With DFT-r2SCAN, we obtain for the Ni-Nb compound NiNb$_{4}$ [No. 12] an atomic volume of 16.5 Å³/atom.
Calculations on nickel platinum oxide (NiPt$_{3}$O$_{8}$) [No. 164] (under biaxial strain of +2.25% in the (0001) plane) with rev-vdW-DF2 yield an atomic volume of 11.5 Å³/atom.
Calculations on the Zr-Tl-Ga compound ZrTl$_{2}$Ga [No. 139] with DFT-PBEsol yield an atomic volume of 21.2 Å³/atom.
Calculations on the Pt-Ni-Cu-Al compound Pt$_{2}$NiCuAl$_{6}$ [No. 38] with DFT-r2SCAN yield an atomic volume of 13.9 Å³/atom.
With PET-OMat-S (machine-learned potential), we obtain for the Nd-Zn-Al compound NdZnAl [No. 189] an atomic volume of 22.0 Å³/atom.
With DFT-HSE06, we obtain for delafossite CuYO$_{2}$ [No. 166] (under biaxial strain of +1.2% in the (10$\bar{1}$0) plane) an atomic volume of 15.5 Å³/atom.
Calculations on RbAsH$_{4}$ [No. 5] with DFT-PBEsol yield an atomic volume of 17.2 Å³/atom.
With DFT-PBEsol, we obtain for the Ti-Nb-Pt-Cu compound TiNb$_{2}$PtCu$_{6}$ [No. 99] an atomic volume of 13.4 Å³/atom.
Calculations on Ba3Sn2O7 [Cmmm] (-2.4% biaxial strain in the (100) plane) with rigid-ion Morse (force field) (remark: doubtful: it relaxed to a cell whose proportions differ from the given one's by over 8%) yield an atomic volume of 14.6 Å³/atom.
With DFT-HSE06, we obtain for lanthanum aluminum sulfide (LaAlS$_{3}$) [No. 167] (-3% uniaxial strain parallel to [1$\bar{1}$00]) an atomic volume of 20.3 Å³/atom.
Calculations on ordered CsCaAs$_{0.25}$P$_{0.25}$Sb$_{0.5}$ [No. 39] (pressure: 4.5 GPa) with DFT-PBEsol yield an atomic volume of 32.8 Å³/atom.
With DFT-HSE06, we obtain for VMnPd6 [P4/mmm] (remark: doubtful) an atomic volume of 15.0 Å³/atom.
Calculations on HgAg$_{2}$GeSOTe$_{2}$ [No. 1] (under biaxial strain of -0.5% in the (001) plane) with DFT-PBEsol yield an atomic volume of 23.0 Å³/atom.
Calculations on Rb2MoOCl5 [I4mm, No. 107] (-1% biaxial strain parallel to (110)) with DFT-PBEsol yield an atomic volume of 26.3 Å³/atom.
Measurements on C14H4F6N4 (P-1) find a volume of 11.05 Å³/atom (100 K, diffraction). With HSE06+D3(BJ), we obtain for C$_{14}$H$_{4}$F$_{6}$N$_{4}$ [No. 2] an atomic volume of 11.2 Å³/atom.
Calculations on molybdenum silicide (Mo$_{2}$Si) [No. 162] with DFT-r2SCAN yield an atomic volume of 17.6 Å³/atom.
Calculations on strontium hafnium oxide (Sr$_{4}$Hf$_{3}$O$_{10}$) [No. 139] (under biaxial strain of -0.5% in the (110) plane) with DFT-r2SCAN yield an atomic volume of 14.3 Å³/atom.
Experiment gives C10H4F3NO2S (P21/c) at ambient pressure a volume of 11.35 Å³/atom (120 K, diffraction). With HSE06+D3(BJ), we obtain for C$_{10}$H$_{4}$F$_{3}$NO$_{2}$S [No. 14] (pressure: 4 GPa) an atomic volume of 9.3 Å³/atom.
Calculations on Rh$_{2}$CoSe$_{2}$O$_{2}$ [No. 74] with DFT-r2SCAN yield an atomic volume of 13.8 Å³/atom.
With DFT (LDA), we obtain for ordered W$_{0.25}$Mo$_{0.75}$Se$_{2}$ [No. 187] an atomic volume of 19.4 Å³/atom.
Calculations on gallium telluride (Ga$_{5}$Te$_{6}$) [No. 12] with r2SCAN-L yield an atomic volume of 26.5 Å³/atom.
With DFT-PBEsol, we obtain for ordered Sr$_{0.5}$Ca$_{0.5}$PdO$_{3}$ [No. 38] (-0.8% uniaxial strain parallel to [010]) an atomic volume of 11.6 Å³/atom.
With DFT-r2SCAN, we obtain for Hf3PdSi3 [C2/m] an atomic volume of 16.7 Å³/atom.
As measured, AgNCO (P21/m) at ambient pressure has a volume of 14.89 Å³/atom (diffraction). Calculations on AgNCO [No. 11] (pressure: 3 GPa) with HSE06+D3 yield an atomic volume of 13.7 Å³/atom.
With DFT-r2SCAN, we obtain for the Mn-Zn-Al compound MnZn$_{2}$Al$_{6}$ [No. 190] (remark: doubtful) an atomic volume of 15.0 Å³/atom.
Calculations on the Co-Pt-Ni-Al compound Co$_{2}$Pt$_{2}$Ni$_{3}$Al$_{7}$ [No. 123] with DFT-PBEsol yield an atomic volume of 12.3 Å³/atom.
Calculations on V4CoNi3Si4 [Pmm2] (at 8 GPa) with DFT-PBEsol yield an atomic volume of 12.7 Å³/atom.
As measured, SnO2 (P42/mnm) has a volume of 11.92 Å³/atom (diffraction). With r2SCAN+D3(BJ), we obtain for fluorite-type SnO$_{2}$ [No. 225] an atomic volume of 10.8 Å³/atom.
With DFT-PBEsol, we obtain for ordered Hg$_{0.5}$Zn$_{0.5}$Se$_{0.5}$Te$_{0.5}$ [No. 5] (P1 configuration, 67% heteroatomic pairs) an atomic volume of 28.1 Å³/atom.
As measured, Ti3Cu (P4/mmm) has a volume of 15.53 Å³/atom (diffraction). With BLYP, we obtain for Ti3Cu [Pm-3m] an atomic volume of 16.1 Å³/atom.
Calculations on cobalt silicide (Co$_{3}$Si) [No. 194] (-1.5% uniaxial strain parallel to [1$\bar{1}$00]) with DFT-r2SCAN yield an atomic volume of 10.1 Å³/atom.
With MACE-MPA-0 (machine-learned potential), we obtain for the Fe-Cu-In compound FeCu$_{12}$In$_{3}$ [No. 123] an atomic volume of 13.8 Å³/atom.